Calculated properties

Compound	Symmetry	Case	Theory	Result	expt.
NaLa2FeO6	R-3	+1% biaxial strain in the (11-20) plane	GGA-PBEsol	total magnetic moment per atom 0.30 μB/atom	-
body-centered tetragonal protactinium metal	-	-	r²SCAN+SOC	volume 24.7 Å^3/atom	volume 24.94 Å³/atom (diffraction)
CsTlI₂	P4/mmm	-	HSE06@PBE	calculated band gap 3.49 eV	-
GeTiO₃	Pm-3m	-	vdW-DF-cx	calculated min. direct gap 2.130 eV	-
In₄Te₂SeS	P3m1	(0001) in-plane biaxial strain of -1.5%	PBE+D3(BJ)	hole effective mass m_h* harmonically averaged over directions 0.211 m₀; E_strain 3.049 meV per atom; mean biaxial stress (tension positive) -1.048 GPa	-
aluminium arsenide (AlAs)	-	(001) in-plane biaxial strain of -3%	r²SCAN	E_strain 16.55 meV per atom; mean biaxial stress (tension positive) -3.976 GPa	-
thallium bismuth disulfide (TlBiS₂)	R-3m	uniaxial [11-20] strain of -3.6%, laterally clamped	PET-OMat-S (machine-learned potential)	E_strain 8.845 meV per atom; uniaxial tensile stress (negative in compression) -2.927 GPa	-
AlRhCo₂	Pmmm	-	MACE-MPA-0 (machine-learned potential)	Voigt–Reuss–Hill shear modulus 77.02 GPa; modulus of elasticity (Hill average) 202.1 GPa; VRH Poisson's ratio 0.312; longitudinal wave speed c_L in a polycrystal 5.815 km/s; aggregate shear-wave velocity V_S 3.041 km/s; θ_D^el 438.2 K	-